First-principles data

We ran PET-OMat-S+D3(BJ) (machine-learned potential) on anduoite (As2Ru) (+3% axial strain in the [001] direction) and found that its average volume per atom is 17.0 Å³/atom. Experimentally, unstrained As2Ru (Pnnm) has a volume of 16.61 Å³/atom (diffraction). When AlB2-type CaSi2 (space group P6/mmm) is calculated with r2SCAN meta-GGA (remark: without LO-TO splitting), the highest-frequency Γ mode without LO–TO splitting is 437 cm-1. Measurements on CaSi2 (layered Zintl phase, R-3m) find a highest zone-centre phonon of 415 cm⁻¹ (powder, Raman spectroscopy). We ran HSEsol+SOC on Mg6Tl2N (space group Fm-3m) and found that its average volume per atom is 18.8 Å³/atom. When Ba4Cu3Au (space group P-6m2) is calculated with r2SCAN meta-GGA, the electronic density of states near the Fermi level (within about 0.4 eV) is 0.750 states/eV per atom, the maximum phonon frequency at Γ (simulation cell) is 148.7 cm-1 and the energy relative to the composition-weighted average of BaCu and BaAu in their P63/mmc forms is -18.29 meV atom⁻¹.